First-principles data

optB86b-vdW predicts that Sn2O3 (R-3) has a calculated energy band gap of 2.47 eV. r2SCAN gives Ir3Tm2Ho2 (R-3m) (remark: 4f levels left out) a calculated energy band gap of 0.00 eV. optB86b-vdW gives AlBa2 (C2/m) a calculated energy band gap of 0.00 eV. HSE06 gives In2CuPSe2 (I-4m2) a calculated energy band gap of 0.82 eV. DD-r2SCANH with spin-orbit coupling predicts that Ba2CuScO4 (P4/mmm) has a calculated energy band gap of 4.17 eV. r2SCANh predicts that Ti2Al5NaO12 (Pbam) has a calculated energy band gap of 4.21 eV. HSE06 gives Nd(HCO2)(SO4)·H2O (P41) (remark: 4f levels left out) a calculated energy band gap of 6.44 eV. DD-RSH-CAM with spin-orbit coupling predicts that CuBSeS (I212121) has a calculated energy band gap of 2.83 eV. HSE06 gives AlGa2AsTe3 (Cm) a calculated energy band gap of 1.38 eV. r2SCAN predicts that SnMg7 (P-6m2) has a calculated energy band gap of 0.00 eV. HSE06 predicts that Zn2Li3F7 (Cmc21) has a calculated energy band gap of 6.99 eV. r2SCAN gives monoclinic CrBiO3 a calculated energy band gap of 1.64 eV. Measurements on CrBiO3 (C2/c) find a band gap of 1.4 eV (monoclinic distorted perovskite, powder, soft X-ray emission and absorption). HSE06 gives AlIn2Cu3Se6 (C2) a calculated energy band gap of 1.24 eV. PBEsol gives Sc3CaAsSe3 (Pm-3m) a calculated energy band gap of 0.00 eV. HSE06 predicts that LT-Mo2ZrO8 has a calculated energy band gap of 4.61 eV. r2SCAN predicts that PbPd2Ca2 (Immm) has a calculated energy band gap of 0.00 eV.